Simulation summary

1. PbCdSe<sub>2</sub> (space group P-6m2): r²SCAN+rVV10 lattice parameter a 4.295 Å, c-axis length 17.33 Å, crystallographic density D<sub>x</sub> 5.730 g cm⁻³, average nearest-neighbor distance 2.700 Å
2. Pb2SnTiO6 (space group Fm-3m): DFT-PBEsol lattice parameter a 7.992 Å, crystallographic density D<sub>x</sub> 8.810 g cm⁻³, average nearest-neighbor distance 2.134 Å, shortest Sn–X distance (X in the first shell) 2.047 Å, longest Sn bond length in the first coordination shell 2.047 Å
3. ordered Sn<sub>0.1</sub>Si<sub>0.4</sub>Ge<sub>0.5</sub> (space group R3m), +0.8% strain applied along the [0001] axis: DFT-PBEsol lattice parameter a 3.984 Å, c-axis length 49.49 Å, crystallographic density D<sub>x</sub> 4.351 g cm⁻³, average nearest-neighbor distance 2.423 Å, shortest Sn–X distance (X in the first shell) 2.546 Å, longest Sn bond length in the first coordination shell 2.649 Å
4. LiPdGa<sub>2</sub> (space group Fm-3m): DFT-r2SCAN lattice parameter a 6.108 Å, crystallographic density D<sub>x</sub> 7.369 g cm⁻³, average nearest-neighbor distance 2.645 Å, shortest Pd–X distance (X in the first shell) 2.645 Å, longest Pd bond length in the first coordination shell 2.645 Å [experiment: a = 6.055 Å (diffraction)]
5. 2H-lead iodide (space group P-3m1), -1.5% (0001) biaxial strain: rev-vdW-DF2 lattice parameter a 4.503 Å, c-axis length 7.128 Å, crystallographic density D<sub>x</sub> 6.116 g cm⁻³, average nearest-neighbor distance 3.241 Å, shortest I–X distance (X in the first shell) 3.241 Å, longest I bond length in the first coordination shell 3.241 Å [experiment: unstrained PbI2 (CdI2 type, P-3m1): a = 4.6 Å; unstrained PbI2 (P-3m1): density = 6.16 g/cm³ (specific gravity)]
6. YInN<sub>2</sub> (space group P4/mmm), external pressure of 3 GPa: DFT-PBE lattice parameter a 3.390 Å, c-axis length 4.795 Å, crystallographic density D<sub>x</sub> 6.984 g cm⁻³, average nearest-neighbor distance 2.397 Å
7. MoAg (space group Cmmm), +1.5% strain applied along the [100] axis: DFT-PBEsol lattice parameter a 3.403 Å, lattice parameter b 4.027 Å, c-axis length 4.605 Å, crystallographic density D<sub>x</sub> 10.73 g cm⁻³, average nearest-neighbor distance 2.636 Å, shortest Ag–X distance (X in the first shell) 2.636 Å
8. CaZnO<sub>2</sub> (space group R-3m), ordered, space group R-3m, 25% unlike pairs: DFT-r2SCAN lattice parameter a 3.222 Å, c-axis length 30.90 Å, crystallographic density D<sub>x</sub> 4.930 g cm⁻³, average nearest-neighbor distance 2.246 Å
9. Sr<sub>2</sub>TiRuO<sub>6</sub> (space group I4/m): DFT-PBE lattice parameter a 5.572 Å, c-axis length 7.886 Å, crystallographic density D<sub>x</sub> 5.699 g cm⁻³, average nearest-neighbor distance 2.121 Å, shortest Sr–X distance (X in the first shell) 2.742 Å, longest Sr bond length in the first coordination shell 2.833 Å
10. Zr<sub>4</sub>CAs<sub>4</sub> (space group I4/mmm), -3.6% (001) biaxial strain: DFT-PBEsol lattice parameter a 4.472 Å, c-axis length 22.58 Å, crystallographic density D<sub>x</sub> 4.976 g cm⁻³, average nearest-neighbor distance 2.482 Å, shortest As–X distance (X in the first shell) 2.603 Å, longest As bond length in the first coordination shell 2.806 Å
11. ordered Ga<sub>0.875</sub>Al<sub>0.125</sub>P<sub>0.25</sub>As<sub>0.75</sub> (space group R3), +1.2% (0001) biaxial strain: DFT-PBEsol lattice parameter a 9.817 Å, c-axis length 11.81 Å, crystallographic density D<sub>x</sub> 5.188 g cm⁻³, average nearest-neighbor distance 2.402 Å, shortest As–X distance (X in the first shell) 2.430 Å, longest As bond length in the first coordination shell 2.525 Å
12. Te2MoO9 (space group P-3m1): DFT-PBE lattice parameter a 5.390 Å, c-axis length 6.597 Å, crystallographic density D<sub>x</sub> 4.953 g cm⁻³, average nearest-neighbor distance 1.901 Å, shortest O–X distance (X in the first shell) 1.898 Å, longest O bond length in the first coordination shell 1.912 Å
13. BiPO4 (space group Cmcm), +0.75% biaxial strain in the (010) plane: DFT-PBEsol lattice parameter a 7.047 Å, lattice parameter b 6.318 Å, c-axis length 7.240 Å, crystallographic density D<sub>x</sub> 6.263 g cm⁻³, average nearest-neighbor distance 1.687 Å, shortest Bi–X distance (X in the first shell) 2.388 Å [experiment: unstrained BiPO4 (P21/m): density = 6.323 g/cm³]
14. Ga2PSb (space group R3m), at 8 GPa: DFT-r2SCAN lattice parameter a 3.959 Å, c-axis length 19.56 Å, crystallographic density D<sub>x</sub> 5.482 g cm⁻³, average nearest-neighbor distance 2.364 Å, average distance from the Ga site to its 4 nearest neighbors 2.435 Å
15. MgMnF4 (space group Cmmm): DFT-PBE lattice parameter a 6.827 Å, lattice parameter b 6.848 Å, c-axis length 3.195 Å, crystallographic density D<sub>x</sub> 3.451 g cm⁻³, average nearest-neighbor distance 2.039 Å
16. ordered Ta<sub>0.5</sub>Nb<sub>0.5</sub>As<sub>0.5</sub>P<sub>0.5</sub> (space group Cm), -0.75% (010) biaxial strain: DFT-PBE lattice parameter a 11.99 Å, lattice parameter b 3.449 Å, c-axis length 6.714 Å, crystallographic density D<sub>x</sub> 9.464 g cm⁻³, average nearest-neighbor distance 2.553 Å, shortest As–X distance (X in the first shell) 2.602 Å
17. ordered VS<sub>1.5</sub>Se<sub>0.5</sub> (space group P-6m2), +1.5% (0001) biaxial strain: PBE+D3(BJ) lattice parameter a 3.228 Å, c-axis length 23.26 Å, crystallographic density D<sub>x</sub> 4.383 g cm⁻³, average nearest-neighbor distance 2.392 Å, shortest S–X distance (X in the first shell) 2.366 Å, longest S bond length in the first coordination shell 2.369 Å
18. alpha2-Ti<sub>3</sub>Ga, -0.75% strain applied along the [11-20] axis: DFT-r2SCAN lattice parameter a 5.691 Å, c-axis length 4.622 Å, crystallographic density D<sub>x</sub> 5.497 g cm⁻³, average nearest-neighbor distance 2.773 Å, shortest Ti–X distance (X in the first shell) 2.762 Å, longest Ti bond length in the first coordination shell 2.927 Å [experiment: unstrained Ti3Ga (α2, D0_19, P63/mmc): a = 5.75, c = 4.636 Å]
19. InGaSSe (space group P-6m2), +1% biaxial strain in the (0001) plane: PBE+D3(BJ) lattice parameter a 3.843 Å, c-axis length 15.91 Å, crystallographic density D<sub>x</sub> 4.825 g cm⁻³, average nearest-neighbor distance 2.519 Å, shortest In–X distance (X in the first shell) 2.619 Å, longest In bond length in the first coordination shell 2.780 Å
20. La<sub>3</sub>FeAl<sub>2</sub>O<sub>9</sub> (space group P4/mmm): DFT-PBEsol lattice parameter a 3.773 Å, c-axis length 11.39 Å, crystallographic density D<sub>x</sub> 6.870 g cm⁻³, average nearest-neighbor distance 2.041 Å, shortest La–X distance (X in the first shell) 2.667 Å, longest La bond length in the first coordination shell 2.686 Å
21. Sn<sub>2</sub>CSi<sub>5</sub> (space group Cmm2), -2.25% strain applied along the [010] axis: DFT-r2SCAN lattice parameter a 7.631 Å, lattice parameter b 7.588 Å, c-axis length 5.560 Å, crystallographic density D<sub>x</sub> 4.021 g cm⁻³, average nearest-neighbor distance 2.205 Å, shortest Sn–X distance (X in the first shell) 2.286 Å
22. B-tantalum pentoxide, external pressure of 6 GPa: DFT-r2SCAN lattice parameter a 12.72 Å, lattice parameter b 4.804 Å, c-axis length 5.470 Å, crystallographic density D<sub>x</sub> 9.098 g cm⁻³, average nearest-neighbor distance 1.891 Å, shortest Ta–X distance (X in the first shell) 1.841 Å [experiment: Ta2O5 (C2/c): a = 12.785, b = 4.854, c = 5.528 Å (X-ray powder diffraction, on the paper's own axes); Ta2O5 (phase not stated) at ambient pressure: density = 8.2 g/cm³ (printed as specific gravity)]
23. MnFeAs<sub>2</sub>O<sub>6</sub> (space group Cm), -0.5% (001) biaxial strain: DFT-PBE lattice parameter a 5.824 Å, lattice parameter b 5.532 Å, c-axis length 8.323 Å, crystallographic density D<sub>x</sub> 4.438 g cm⁻³, average nearest-neighbor distance 1.860 Å, shortest As–X distance (X in the first shell) 1.843 Å
24. TiMoSi<sub>4</sub> (space group Amm2), +0.8% strain applied along the [100] axis: DFT-PBEsol lattice parameter a 3.602 Å, lattice parameter b 3.445 Å, c-axis length 13.38 Å, crystallographic density D<sub>x</sub> 5.122 g cm⁻³, average nearest-neighbor distance 2.494 Å, shortest Si–X distance (X in the first shell) 2.420 Å
25. Nb2Mo2Se5S (space group Pm), +2.4% biaxial strain in the (001) plane: DFT-PBE lattice parameter a 6.743 Å, lattice parameter b 3.450 Å, c-axis length 9.177 Å, crystallographic density D<sub>x</sub> 6.562 g cm⁻³, average nearest-neighbor distance 2.537 Å, shortest Se–X distance (X in the first shell) 2.462 Å
26. scandium aluminate (space group R32), +2% strain applied along the [0001] axis: DFT-PBEsol lattice parameter a 5.045 Å, c-axis length 13.84 Å, crystallographic density D<sub>x</sub> 3.918 g cm⁻³, average nearest-neighbor distance 1.962 Å, shortest O–X distance (X in the first shell) 1.914 Å, longest O bond length in the first coordination shell 2.016 Å [experiment: unstrained ScAlO3 (perovskite, Pnma): density = 4.28 g/cm³]
27. ordered Ga<sub>0.5</sub>Al<sub>0.5</sub>N (space group Cm), -1% (001) biaxial strain: DFT-PBE lattice parameter a 11.54 Å, lattice parameter b 3.141 Å, c-axis length 7.568 Å, crystallographic density D<sub>x</sub> 4.687 g cm⁻³, average nearest-neighbor distance 1.914 Å, shortest Ga–X distance (X in the first shell) 1.938 Å
28. CrAl<sub>5</sub> (space group P6<sub>3</sub>22), +1.5% (0001) biaxial strain: DFT-PBE lattice parameter a 4.901 Å, c-axis length 8.701 Å, crystallographic density D<sub>x</sub> 3.429 g cm⁻³, average nearest-neighbor distance 2.714 Å, shortest Cr–X distance (X in the first shell) 2.707 Å, longest Cr bond length in the first coordination shell 2.830 Å
29. MnFe<sub>2</sub> (space group P-3m1): DFT-PBEsol lattice parameter a 3.926 Å, c-axis length 4.807 Å, crystallographic density D<sub>x</sub> 8.626 g cm⁻³, average nearest-neighbor distance 2.392 Å, shortest Mn–X distance (X in the first shell) 2.389 Å, longest Mn bond length in the first coordination shell 2.418 Å
30. ordered Sn<sub>0.25</sub>Ge<sub>0.75</sub> (space group R3m), -0.5% (0001) biaxial strain: DFT-PBEsol lattice parameter a 4.149 Å, c-axis length 20.54 Å, crystallographic density D<sub>x</sub> 5.476 g cm⁻³, average nearest-neighbor distance 2.502 Å, shortest Ge–X distance (X in the first shell) 2.453 Å, longest Ge bond length in the first coordination shell 2.646 Å
31. ordered Sn<sub>0.125</sub>Si<sub>0.875</sub>C (space group Cm), -1% (001) biaxial strain: DFT-PBEsol lattice parameter a 13.55 Å, lattice parameter b 3.106 Å, c-axis length 10.42 Å, crystallographic density D<sub>x</sub> 3.963 g cm⁻³, average nearest-neighbor distance 1.886 Å, shortest Sn–X distance (X in the first shell) 2.074 Å
32. cadmium tin phosphide (space group R3m): DFT-PBEsol lattice parameter a 4.167 Å, c-axis length 20.21 Å, crystallographic density D<sub>x</sub> 4.805 g cm⁻³, average nearest-neighbor distance 2.500 Å, shortest Cd–X distance (X in the first shell) 2.485 Å, longest Cd bond length in the first coordination shell 2.626 Å [experiment: CdSnP2 (chalcopyrite, I-42d): density = 4.85 g/cm³ (298 K, X-ray)]